{"formula": "ordered PbZnSe₁.₆Te₀.₄", "sg": "P1, triclinic", "case": "arsenic on the selenium site (site 8 of 8), 1 in every 16 substituted", "xc": "GGA-PBEsol", "remark": "doubtful: it relaxed to a cell whose proportions differ from the given one's by over 8%", "calculated widest gap near the Fermi level [eV]": 0.586, "calculated gap between filled and empty levels [eV]": 0.000}
{"formula": "ilmenite-type LiNbO3", "sg": "R-3", "xc": "r2SCAN+rVV10", "calculated widest gap near the Fermi level [eV]": 4.400, "calculated gap between filled and empty levels [eV]": 4.400, "measured": "LiNbO3 (R3c): optical gap = 3.81 eV (optical absorption)"}
{"formula": "ordered Hg₀.₅Zn₀.₅S", "sg": "R3m, rhombohedral", "case": "neutral mercury on the zinc site, 28-atom host supercell", "xc": "r2SCANh", "calculated widest gap near the Fermi level [eV]": 1.256, "calculated gap between filled and empty levels [eV]": 1.256}
{"formula": "two-layer pseudowollastonite (CaSiO₃)", "case": "strontium on the calcium site (site 2 of 2), 1 in every 6 substituted", "xc": "GGA-PBEsol", "calculated widest gap near the Fermi level [eV]": 4.698, "calculated gap between filled and empty levels [eV]": 4.698}
{"formula": "BaSi₂TeO₈", "sg": "C2/m, monoclinic", "case": "bismuth on the silicon site, 1 in every 6 substituted", "xc": "DD-RSH-CAM", "calculated widest gap near the Fermi level [eV]": 5.275, "calculated gap between filled and empty levels [eV]": 5.275, "net spin moment of the cell [μB]": 1, "largest spin moment on one atom [μB]": 0.710}
{"formula": "cubic pyrochlore Ca₂Ta₂O₇", "xc": "r2SCANh", "calculated widest gap near the Fermi level [eV]": 3.562, "calculated gap between filled and empty levels [eV]": 3.562}
{"formula": "InAl₅P₂Sb₄", "sg": "P1, triclinic", "xc": "r2SCAN+D3(BJ)-ATM", "calculated widest gap near the Fermi level [eV]": 0.752, "calculated gap between filled and empty levels [eV]": 0.752}
{"formula": "LiSrHTa₂O₇", "sg": "Ama2, orthorhombic", "case": "ruthenium on the tantalum site (6-fold site), 25% Ru doping", "xc": "LDA", "remark": "doubtful: the moment doesn't fit the electron count, so bands are partly filled on this k-mesh", "calculated widest gap near the Fermi level [eV]": 0.566, "calculated gap between filled and empty levels [eV]": 0.000}
{"formula": "Cu2ZnGeTe4", "sg": "I-42m", "case": "Mg substituting for Cu, 1 in 8", "xc": "HSE", "calculated widest gap near the Fermi level [eV]": 0.298, "calculated gap between filled and empty levels [eV]": 0.000}
{"formula": "Ga5Al2P7", "sg": "R3m", "xc": "GGA-PBEsol", "calculated widest gap near the Fermi level [eV]": 1.414, "calculated gap between filled and empty levels [eV]": 1.414}
{"formula": "Sr₃HfGe₂O₉", "sg": "P3̄m1, trigonal", "case": "bismuth on the germanium site, 1 in every 6 substituted", "xc": "HSE", "calculated widest gap near the Fermi level [eV]": 2.325, "calculated gap between filled and empty levels [eV]": 0.648, "net spin moment of the cell [μB]": 1, "largest spin moment on one atom [μB]": 0.181}
{"formula": "Ga3AlSb4", "sg": "P-4m2", "case": "neutral Ga interstitial, 32-atom cell", "xc": "HSE", "calculated widest gap near the Fermi level [eV]": 0.863, "calculated gap between filled and empty levels [eV]": 0.000}
{"formula": "8H-ZnS", "case": "fluorine on the sulfur site (site 3 of 4), 4.17% F doping", "xc": "HSE", "calculated widest gap near the Fermi level [eV]": 2.271, "calculated gap between filled and empty levels [eV]": 0.000, "measured": "undoped ZnS (8H, P63mc): band gap = 3.83 eV"}
{"formula": "VB₂F₈", "sg": "C2/m, monoclinic", "case": "neutral boron interstitial, 33-atom host supercell", "xc": "LDA+U", "calculated widest gap near the Fermi level [eV]": 1.152, "calculated gap between filled and empty levels [eV]": 1.152}
{"formula": "KAuHgS₂", "sg": "P1̄, triclinic", "xc": "HSE", "calculated widest gap near the Fermi level [eV]": 2.394, "calculated gap between filled and empty levels [eV]": 2.394}
{"formula": "KHClI", "sg": "Pm, monoclinic", "case": "neutral interstitial oxygen, 32-atom host supercell", "xc": "HSE", "calculated widest gap near the Fermi level [eV]": 4.271, "calculated gap between filled and empty levels [eV]": 4.271}
{"formula": "baddeleyite (ZrO₂)", "case": "tungsten on the zirconium site, 1 in every 8 substituted", "xc": "DD-PBE0", "calculated widest gap near the Fermi level [eV]": 2.602, "calculated gap between filled and empty levels [eV]": 2.593, "net spin moment of the cell [μB]": 2, "measured": "undoped ZrO2 (monoclinic, P21/c): band gap = 5.83 eV (direct)"}
{"formula": "post-perovskite MgGeO3", "sg": "Cmcm", "case": "Mo substituting for Mg, 1 in 6", "xc": "B1WC", "remark": "doubtful: the moment doesn't fit the electron count, so bands are partly filled on this k-mesh", "calculated widest gap near the Fermi level [eV]": 2.740, "calculated gap between filled and empty levels [eV]": 0.000, "net spin moment of the cell [μB]": 2.25, "largest spin moment on one atom [μB]": 1.907, "measured": "undoped MgGeO3 (Pbca): optical gap = 5.68 eV (polycrystal, 295 K, diffuse reflectance)"}
{"formula": "Bi₂O₂Te", "sg": "I4/mmm, tetragonal", "case": "manganese on the bismuth site, 1 in every 10 substituted", "xc": "HSE", "remark": "doubtful: the cell isn't fully relaxed", "calculated widest gap near the Fermi level [eV]": 0.509, "calculated gap between filled and empty levels [eV]": 0.509, "net spin moment of the cell [μB]": 4, "largest spin moment on one atom [μB]": 3.441}
{"formula": "TaNbO₅", "sg": "C2, monoclinic", "case": "neutral vacant niobium site, 28-atom host supercell", "xc": "vdW-DF", "calculated widest gap near the Fermi level [eV]": 1.273, "calculated gap between filled and empty levels [eV]": 1.273}
{"formula": "Sr₃Sn₂O₇", "sg": "Cmcm, orthorhombic", "case": "sulfur on the oxygen site (site 2 of 4), 1 in every 14 substituted", "xc": "r²SCAN", "calculated widest gap near the Fermi level [eV]": 1.921, "calculated gap between filled and empty levels [eV]": 1.921}
{"formula": "Ca₄Ta₄SO₁₃", "sg": "Pmm2, orthorhombic", "case": "middle dopant pair", "xc": "sX-LDA", "calculated widest gap near the Fermi level [eV]": 1.789, "calculated gap between filled and empty levels [eV]": 1.789}
{"formula": "ordered Mg₀.₂₅Zn₀.₇₅S", "sg": "Pmm2, orthorhombic", "xc": "r²SCAN", "calculated widest gap near the Fermi level [eV]": 2.968, "calculated gap between filled and empty levels [eV]": 2.968, "measured": "Mg0.25Zn0.75S (alloy, P63mc): band gap = 3.95 eV (film, 300 K, optical transmission)"}
{"formula": "RaFeTeO₆", "sg": "P312, trigonal", "case": "neutral iron interstitial, 27-atom host supercell", "xc": "HSE", "remark": "doubtful: the run may have ended in a false, metastable or unconverged electronic or spin state", "calculated widest gap near the Fermi level [eV]": 1.488, "calculated gap between filled and empty levels [eV]": 0.000, "net spin moment of the cell [μB]": 12, "largest spin moment on one atom [μB]": 3.607}